Simulation summary

| formula | space group | case | theory | remark | result | experiment |
|---|---|---|---|---|---|---|
| Ba2SrSO6 | Fm-3m | - | DFT (PBEsol) | without LO-TO splitting | highest zone-center phonon 742 cm⁻¹ | - |
| NiAs-type TiS | - | - | DFT (PBEsol) | - | volume 14.3 Å³ per atom | volume 15.18 Å³/atom (diffraction) |
| TlO4Cl | F-43m | - | r2SCAN meta-GGA | doubtful | hole mass (harmonic mean over directions) 2.936 m_e | - |
| ZnSe | - | +2.4% biaxial strain in the (001) plane | LDA (VWN) | - | electron effective mass 0.08 electron masses | unstrained ZnSe (F-43m): electron mass 0.14 m_e (298 K) |
| InAlO3 | R3c | -1% biaxial strain in the (0001) plane | PET-OMat-S (machine-learned potential) | - | volume 10.4 Å³ per atom | - |
| Pd2CoNiGe2 | P-6m2 | - | PET-OMat-S (machine-learned potential) | - | bulk modulus 170 GPa | - |
| KScRu2O6 | P4/mmm | - | DFT (PBEsol) | - | density of states within about 0.2 eV of the Fermi level 0.578 states/eV per atom | - |
| Hf2Ti3N5 | I4/mmm | - | DFT (PBEsol) | - | formation energy -1.94 eV per atom | - |